Calculated properties

crystal	symmetry	case	method	result	lab value
TlIn5S6	P2_1/m, no. 11	Zn-for-In substitution (ZnIn) (site 4 of 5), 1/20 substitution	r²SCAN	unit-cell edge length a 8.816 angstrom; b lattice parameter 3.937 angstrom; c-axis length 17.60 angstrom; mean distance between the dopant and its 4 nearest neighbours 2.446 angstrom; volumetric strain based on volume per atom -1.385 %	-
Y3Pt2Ni	P4/mmm, no. 123	-	r²SCAN	unit-cell edge length a 3.449 angstrom	-
Hf3Pd4Bi2Sb2	Fmm2, no. 42	-	r²SCAN	unit-cell edge length a 9.002 angstrom; b lattice parameter 9.003 angstrom; c-axis length 12.68 angstrom	-
Mg3V2O8 (magnesium orthovanadate)	Cmce, no. 64	-	GGA-PBEsol	unit-cell edge length a 6.042 angstrom; b lattice parameter 11.43 angstrom; c-axis length 8.301 angstrom	a = 6.065, b = 11.442, c = 8.316 Å (orthorhombic, powder XRD, on the paper's own axes)
SrRhGa	P4/nmm, no. 129	-	r²SCAN	unit-cell edge length a 4.400 angstrom; c-axis length 7.416 angstrom; crystal density 6.021 g/cm^3; average nearest-neighbour interatomic distance 2.726 angstrom; minimum atomic pair distance r_min 2.510 angstrom	-
Ca2CdBi2	Cmc2_1, no. 36	Zn-for-Cd substitution (ZnCd), 1/6 substitution	r²SCAN	unit-cell edge length a 4.710 angstrom; b lattice parameter 17.70 angstrom; c-axis length 7.503 angstrom; mean distance between the dopant and its 4 nearest neighbours 2.848 angstrom; volumetric strain based on volume per atom -0.796 %	-
NbW2Mo	Fm-3m, no. 225	Ta-for-Nb substitution (TaNb), doped with 6.25% tantalum	r²SCAN	unit-cell edge length a 6.386 angstrom; mean distance between the dopant and its 8 nearest neighbours 2.769 angstrom; volumetric strain based on volume per atom 0.136 %	-
HfTiBr6	P-31m, no. 162	Se-for-Br substitution (SeBr), doped with 16.7% selenium	r2SCAN+D3(BJ)	unit-cell edge length a 6.620 angstrom; c-axis length 6.299 angstrom; mean distance between the dopant and its 2 nearest neighbours 2.476 angstrom; volumetric strain based on volume per atom 0.669 %	-